[DFT-PBEsol] SiC (carborundum) (I2₁2₁2₁), -1% biaxial strain in the (001) plane (remark: without LO-TO splitting): highest optical phonon frequency at Γ = 872 cm^-1 [measured: unstrained SiC (3C (zinc blende), F-43m): highest zone-centre phonon 797.5 cm⁻¹ (292 K, FTIR reflectance)]
[DFT (LDA)] Cs₃KRb₂Au₃Cl₃ (Cm) (remark: doubtful: it includes the strain energy of another functional's geometry): formation energy = -1.05 eV atom⁻¹
[mBEEF] Al2Ni3As (R-3m) (remark: doubtful: it includes the strain energy of another functional's geometry): formation energy = -0.44 eV atom⁻¹
[PBEsol+DMFT] TiS₂ (titanium disulphide) (Pa3̄): computed bandgap energy = 0.00 eV [measured: TiS2 (CdI2 type, P-3m1): band gap 0.3 eV (single crystal)]